## Ba2SnPbO6, (100) film, about 9 Å thick, with Se for the outermost O
HSEsol results
conduction band minimum below the vacuum level: 6.27 eV

## rhombohedral BaGeF6 in R-3m, #166, (11-20) surface plane, 7.5 Å film
DFT-PBE results
average nearest-neighbour interatomic distance: 1.955 Å
film thickness measured between the outermost atomic centers: 6.357 Å
minimum interatomic distance: 1.805 Å

## cubic Ta6SnGe in Pm-3, #200, neutral antisite Ta on the Sn sublattice (TaSn), 32-atom cell, from the pure elements
DFT-PBEsol results
defect formation energy: -0.29 eV

## Ti4InC2Sb in P-6m2, neutral Ti vacancy (site 2 of 2), 32-atom cell
RPBE results
average DOS within approximately ±0.4 eV of the Fermi level: 0.545 states/eV per atom

## cubic CrSi in P213, #198, (001) surface plane, 4.5 Å film
MACE-MPA-0 (machine-learned potential) results
surface formation energy: 1.88 J m⁻²

## tetragonal HfTi2N2O in I4mm, #107, neutral Ti vacancy (VTi) (next to 5 N and 1 O), 30-atom cell, from the pure elements
PET-OMat-S (machine-learned potential) results
defect formation energy: 1.29 eV

## monoclinic Ga4AlP3As2 in Cm, #8, neutral antisite P on the As sublattice (PAs), 30-atom cell, from the pure elements
DFT (LDA) results
remark: doubtful: it includes the strain energy of another functional's geometry
defect formation energy: -0.06 eV

## β-ZrSi
PET-MAD-S 1.6 (machine-learned potential) results
formation energy: -0.99 eV/atom
experiment: ZrSi (B27 orthorhombic, Pnma): formation enthalpy -0.759 eV/atom

## rutile GeO2 in P42/mnm, (110) surface, 6.3 Å film
HSE06@PBE results
E_vac − E_VBM: 9.46 eV

## TiTaC in Imma, Sc substituting for Ti, 1 in 8
DFT (r2SCAN) results
average DOS within approximately ±0.4 eV of the Fermi level: 0.587 states/eV per atom

## tetragonal MgZn4O5 in I-4, #82, (100) surface plane, 3.6 Å film
DFT-PBE results
calculated minimum direct energy gap: 1.638 eV
experiment: Zn0.8Mg0.2O (alloy, Fm-3m): smallest direct gap 4.73 eV (film, abstract says band gap)

## orthorhombic Zr5TiN6 in Pmmm, #47, Hf replacing Zr (HfZr) (site 1 of 3), 1 in 10
DFT (r2SCAN) results
average DOS within approximately ±0.4 eV of the Fermi level: 0.346 states/eV per atom

## monoclinic Al2In2GaP5 in Pm, #6
DFT-PBE results
hole effective mass (harmonic mean over directions): 0.242 m₀
mixing enthalpy with respect to R3m In4GaP5 and R3m Al4GaP5: 7.541 meV/atom

## tetragonal SrHfZn2 in P4/mmm, #123, (110) surface plane, 4.9 Å film
DFT-PBE results
surface formation energy: 0.80 J m⁻²

## B1 LiCl, (001) surface plane, 10.2 Å film
DFT-PBEsol results
conduction band minimum below the vacuum level: 1.16 eV

## rhombohedral GaAlP2 in R3m, #160, neutral native Ga interstitial (Ga_{i}), 28-atom cell, from the pure elements
DFT-PBEsol results
defect formation energy: 3.19 eV

## CdZnO2, (11-20) film, about 8 Å thick (on the ordered crystal's own axes), with Mg for the outermost Cd
HSE06@PBE results
E_vac − E_VBM: 6.99 eV

## RuCoAl2 in P21, (001) surface, 4.7 Å film
RPBE results
remark: doubtful: it includes the strain energy of another functional's geometry
surface formation energy: 1.78 J m⁻²

## β-Ta2N
r²SCAN+rVV10 results
remark: doubtful: it includes the strain energy of another functional's geometry
formation energy: -1.08 eV/atom
experiment: formation enthalpy -270.7 kJ/mol (298.15 K, combustion bomb calorimetry)

## TaMo, (010) film, about 9 Å thick ({110} on the underlying cubic axes)
DFT (LDA) results
work function φ: 4.42 eV

## monoclinic Hg3ZnS2Te2 in Cm, #8
PET-OMAD-S (machine-learned potential) results
K_0: 50 GPa

## tetragonal RuFe2Ni in P4/mmm, #123, (110) surface plane, 6.3 Å film
DFT (r2SCAN) results
average DOS within approximately ±0.2 eV of the Fermi level: 0.620 states/eV per atom
spin polarisation of the electronic states near the Fermi level: -37.71 %
maximum atom-resolved spin moment: 3.330 μB

## orthorhombic SnSi in Pmma, #51, (100) surface plane, 10.5 Å film, hydrogen-capped
hybrid DFT (HSE06) results
calculated minimum direct energy gap: 1.571 eV

## CrAu3 in Pm-3m, (111) surface, 9.3 Å film
DFT (LDA) results
remark: doubtful: it includes the strain energy of another functional's geometry
surface formation energy: 1.29 J m⁻²